Simulation summary

DFT-r2SCAN predicts that cubic KBaSnNbO6 [F-43m] has an E_f of -2.63 eV atom⁻¹.
DFT-r2SCAN predicts that LiMgZnNb4N7 [R3m] has an E_f of -1.00 eV atom⁻¹.
DFT-PBEsol predicts that monoclinic Li3NiIr5Zn [Cm] has an E_f of -0.14 eV atom⁻¹.
r²SCAN+U gives rhombohedral BaCo2Sb2O8 [R-3] an E_f of -1.69 eV atom⁻¹.
r²SCAN+rVV10 gives 1T'-TaTe2 [C2/m] an E_f of -0.43 eV atom⁻¹.
DFT-r2SCAN predicts that Co5Si9P [R3m] has an E_f of -0.39 eV atom⁻¹.
Measurements on WO3 (P21/c) find a formation enthalpy of -842.9 kJ/mol. DFT-r2SCAN gives trigonal tungsten(VI) oxide [P31m] an E_f of -2.30 eV atom⁻¹.
DFT-r2SCAN gives tetragonal LiCuFeSnS4 [I-4] an E_f of -0.70 eV atom⁻¹.
rev-vdW-DF2 gives rhombohedral TlPb2BiAsF5 [R3m] (no spin) an E_f of -1.78 eV atom⁻¹.
HSE06+D3 gives rhombohedral KPbLaSn2Te5 [R3m] an E_f of -0.87 eV atom⁻¹.
DFT-r2SCAN gives monoclinic KNaGdScS4 [P21/c] an E_f of -2.07 eV atom⁻¹.
DFT-r2SCAN gives triclinic Sc15Ru20In4Ga [P1] an E_f of -0.49 eV atom⁻¹.
DFT-HSE06 predicts that zinc-blende tin carbide [F-43m] has an E_f of 0.80 eV atom⁻¹.
DFT-r2SCAN gives rhombohedral Ta2Zn3Al14Si [R-3m] an E_f of -0.01 eV atom⁻¹.
DFT-r2SCAN gives cubic TiFeRhAl [F-43m] an E_f of -0.73 eV atom⁻¹.
r²SCAN+rVV10 predicts that monoclinic AgBi8Cu7O8Se2S6 [C2] has an E_f of -0.78 eV atom⁻¹.